First-principles data

Formula; Symmetry; Theory; Result; experimental value
Na2RuO3; C2/c; DFT-r2SCAN; "rate of change of the band gap with pressure -2.3 meV/GPa; computed ∂Eg/∂(ln V) 0.24 eV; computed direct band gap deformation potential ∂Eg,dir/∂ln V 0.32 eV; logarithmic volume derivative of the magnetic moment 0.12; bulk modulus of elasticity 105 GPa"; -
NaOH; P21/m; r2SCAN+rVV10; "rate of change of the band gap with pressure 187 meV/GPa; computed ∂Eg/∂(ln V) -5.74 eV; computed direct band gap deformation potential ∂Eg,dir/∂ln V -5.74 eV; bulk modulus of elasticity 30.6 GPa"; -
MgFe(CO3)2; P-1; r2SCAN+U; "rate of change of the band gap with pressure -13.9 meV/GPa; computed ∂Eg/∂(ln V) 1.61 eV; computed direct band gap deformation potential ∂Eg,dir/∂ln V 1.60 eV; logarithmic volume derivative of the magnetic moment 0.02; bulk modulus of elasticity 116 GPa"; -
monoclinic Al2 In1 N3; Cc, No. 9; DFT-r2SCAN; "rate of change of the band gap with pressure 27.9 meV/GPa; computed ∂Eg/∂(ln V) -5.14 eV; computed direct band gap deformation potential ∂Eg,dir/∂ln V -5.63 eV; bulk modulus of elasticity 184 GPa"; -
monoclinic C5H9N3; P2_1/c, No. 14; r2SCAN+rVV10; "rate of change of the band gap with pressure -60.3 meV/GPa; computed ∂Eg/∂(ln V) 0.90 eV; computed direct band gap deformation potential ∂Eg,dir/∂ln V 0.85 eV; bulk modulus of elasticity 14.9 GPa"; -
rhombohedral Au1 Rh1 Se2; R-3m, No. 166; DFT-r2SCAN; "rate of change of the band gap with pressure -13.1 meV/GPa; computed ∂Eg/∂(ln V) 1.14 eV; computed direct band gap deformation potential ∂Eg,dir/∂ln V 0.38 eV; bulk modulus of elasticity 86.4 GPa"; -
Mn(SeO4)2; C2/m; r2SCAN+rVV10; "rate of change of the band gap with pressure -13.0 meV/GPa; computed ∂Eg/∂(ln V) 0.22 eV; computed direct band gap deformation potential ∂Eg,dir/∂ln V 0.02 eV; logarithmic volume derivative of the magnetic moment 0.05; bulk modulus of elasticity 16.8 GPa"; -
tetragonal In1 Mo1 O6 Sn1; P4_2nm, No. 102; r2SCAN+U; "rate of change of the band gap with pressure 2.2 meV/GPa; computed ∂Eg/∂(ln V) -0.46 eV; computed direct band gap deformation potential ∂Eg,dir/∂ln V -0.42 eV; logarithmic volume derivative of the magnetic moment 0.53; bulk modulus of elasticity 210 GPa"; -
tetragonal As4 Ba4 Hf1; P4_2/nmc, No. 137; r2SCAN+rVV10; "rate of change of the band gap with pressure -26.7 meV/GPa; computed ∂Eg/∂(ln V) 1.08 eV; computed direct band gap deformation potential ∂Eg,dir/∂ln V 1.13 eV; bulk modulus of elasticity 40.4 GPa"; -
Li2MgSi; P-43m; DFT-r2SCAN; "rate of change of the band gap with pressure 7.1 meV/GPa; computed ∂Eg/∂(ln V) -0.33 eV; computed direct band gap deformation potential ∂Eg,dir/∂ln V -0.44 eV; bulk modulus of elasticity 47.0 GPa"; -
triclinic NiAu2(CN)8·8H2O; P-1, No. 2; r2SCAN+rVV10; "rate of change of the band gap with pressure -75.4 meV/GPa; computed ∂Eg/∂(ln V) 1.30 eV; computed direct band gap deformation potential ∂Eg,dir/∂ln V 1.30 eV; logarithmic volume derivative of the magnetic moment -0.03; bulk modulus of elasticity 17.3 GPa"; -
triclinic Bi4 Ir2 O11; P-1, No. 2; DFT-r2SCAN; "rate of change of the band gap with pressure 4.8 meV/GPa; computed ∂Eg/∂(ln V) -0.48 eV; computed direct band gap deformation potential ∂Eg,dir/∂ln V -0.20 eV; logarithmic volume derivative of the magnetic moment 1.93; bulk modulus of elasticity 99.6 GPa"; -
Li2PdF6; P42/mnm; DFT-r2SCAN; "rate of change of the band gap with pressure 14.1 meV/GPa; computed ∂Eg/∂(ln V) -0.80 eV; computed direct band gap deformation potential ∂Eg,dir/∂ln V -0.80 eV; bulk modulus of elasticity 56.6 GPa"; -
zircon (ZrSiO4); -; DFT-r2SCAN; "rate of change of the band gap with pressure 27.8 meV/GPa; computed ∂Eg/∂(ln V) -6.21 eV; computed direct band gap deformation potential ∂Eg,dir/∂ln V -7.71 eV; bulk modulus of elasticity 223 GPa"; bulk modulus 227 GPa (zircon, tetragonal, single crystal, high-pressure single-crystal XRD)
cubic Al3 Cl1 Na4 O12 Si3; P-43n, No. 218; DFT-r2SCAN; "rate of change of the band gap with pressure 68.3 meV/GPa; computed ∂Eg/∂(ln V) -4.04 eV; computed direct band gap deformation potential ∂Eg,dir/∂ln V -4.04 eV; bulk modulus of elasticity 59.2 GPa"; bulk modulus 52 GPa (sodalite, single crystal, isothermal, pressure derivative assumed 4, static compression)
tetragonal Al1 Ga1 S4 Zn1; I-4, No. 82; DFT-r2SCAN; "rate of change of the band gap with pressure 75.6 meV/GPa; computed ∂Eg/∂(ln V) -3.87 eV; computed direct band gap deformation potential ∂Eg,dir/∂ln V -3.87 eV; bulk modulus of elasticity 51.3 GPa"; -